Simulation summary

Crystal & Symmetry & Case & Method & Result & lab value \\
\hline
Ba3ZrTi2O9 & Cm & - & r2SCAN+rVV10 & V/N 13.3 A^3/atom & - \\
Sr2YCu3O6 & P4/mmm & - & r2SCAN+rVV10 & V/N 12.6 A^3/atom & - \\
Y2S3 & I-42d & no spin & r2SCAN+rVV10 & V/N 21.4 A^3/atom & Y2S3 (P21/m): volume 23.57 Å³/atom (293 K, diffraction) \\
Pd2PtH2 & Cc & - & r2SCAN meta-GGA & crystal density 12.95 g/cm3; cohesive energy per atom 3.77 eV per atom; density of states at the Fermi energy 0.257 per eV per atom & - \\
Y2O2S & #194 & - & r2SCAN meta-GGA & crystal density 4.86 g/cm3; energy above the lowest-energy combination of other phases 12 meV atom⁻¹; cohesive energy per atom 6.88 eV per atom & Y2O2S (P-3m1): density 4.86 g/cm³ \\
ScPdP & F-43m & - & r2SCAN+rVV10 & lowest optic-mode frequency ω_opt,min 223 1/cm; ω_max(Γ) with LO–TO splitting 284 1/cm & - \\
β-ThSi2 & - & - & GGA-PBEsol & intrinsic resistivity at 300 K 13.1 μΩ-cm & - \\
SnWO4 & #52 & - & r2SCAN+rVV10 & crystal density 7.49 g/cm3; energy above the lowest-energy combination of other phases 4 meV atom⁻¹; cohesive energy per atom 5.94 eV per atom & - \\